crystal; space group; case; functional; result; experiment
Cs2ReOCl5; I4mm; -; r²SCAN+rVV10; "shortest Re–O bond length 1.68 Å; shortest Re–Cl bond length 2.39 Å; shortest Cs–Cl bond length 3.55 Å"; -
LaAg4Zn8; I4/mmm; -; r2SCAN; "lightness (L*) 88; colour parameter a* -5; b* 10; chroma (C*ab) 11"; -
CaMg6Ga6; Immm; -; r2SCAN; "C11 85.2 GPa; C12 29.9 GPa; C13 42.5 GPa; C22 103 GPa; C23 26.9 GPa; C33 81.1 GPa"; -
Ba6Co5O15; P1; -; r²SCAN+U; "hull distance 0.0 meV/atom; density ρ 6.16 g cm⁻³"; -
RuRhZnSb; F-43m; 99Ru Mössbauer spectrum; r2SCAN; "isomeric shift of ruthenium referred to Ru metal -0.78 mm/s; Mössbauer quadrupole coupling of ruthenium 0.00 mm/s"; -
AlPO4; Cmcm; -; r2SCAN; valence-band separation Ev1 − Ev2 0.34 eV; -
Ag3Cl2F; I4/mmm; -; HSE06; "calculated Eg^dir 3.75 eV; calculated band-gap energy (incl. SOC) 2.06 eV"; -
Fe2PdPt9; P4/mmm; -; r2SCAN; "magnetisation μ0M 0.66 T; spin polarisation P(EF) -2 %"; -
Y2NiRh4As3; P-4m2; -; r2SCAN; "ħω_p 2.61 eV; square root of the mean-square Fermi velocity 2.94 ×10⁵ m/s; resistivity–mean free path product (ρλ) 24.1 ×10⁻¹⁶ Ω m²; lowest plasma frequency ωp 2.11 eV; highest plasma frequency ωp in any direction 2.83 eV; ρ0λ along the best axis 21.1 ×10⁻¹⁶ Ω m²"; -
MnSeS; C2/m; -; r²SCAN with spin–orbit coupling; "MAE density 0.25 MJ/m³; magnetic anisotropy ΔE 0.097 meV per magnetic atom; μ₀H_K 1.1 T; magnetic hardness parameter √(K/(μ₀M_s²)) 0.98; theoretical maximum energy product 66 kJ/m³; spin contribution to the magnetization 0.58 T"; -
Li2SrSnO4; I-42m; -; r2SCAN; "mh (∥ ab) 3.2 m_0; c-axis hole mass mh,c 5.3 m_0"; -
Co2RuGa3; P4/mmm; -; r2SCAN; "lightness (L*) 76; colour parameter a* -1; b* 8; chroma (C*ab) 9"; -
Dy2AuAl6Si4; R-3m; -; r2SCAN; V/N 19.5 Å³ per atom; volume 19.61 Å³/atom (293 K, diffraction)
CePaSe4; P4/mmm; -; r²SCAN+rVV10; "Ce-projected spin moment magnitude from a calculation with spin-orbit coupling 0.89 Bohr magnetons; Pa-projected spin moment magnitude from a calculation with spin-orbit coupling 0.03 Bohr magnetons; total spin mag. moment incl. SO coupling 0.87 μB per formula unit"; -
BaCaMnSe3; Cmcm; -; r²SCAN+rVV10 shifted to the HSE06 gap; "refractive index along the a axis at 589 nm 2.47; refractive index for 589 nm light polarised parallel to the b-axis 2.41; nc(589 nm) 2.47"; -
ZnN4H8Cl2; C2/m; -; r²SCAN+rVV10; "conduction-band density-of-states effective mass 1.1 m_0; conduction-band effective DOS at 300 K 3e+19 per cm³; energy separation between the two lowest conduction bands 1.64 eV; mh 2.3 m_0; mh* (DOS) 2.7 m_0; effective DOS Nv (T = 300 K) 1.1e+20 per cm³"; -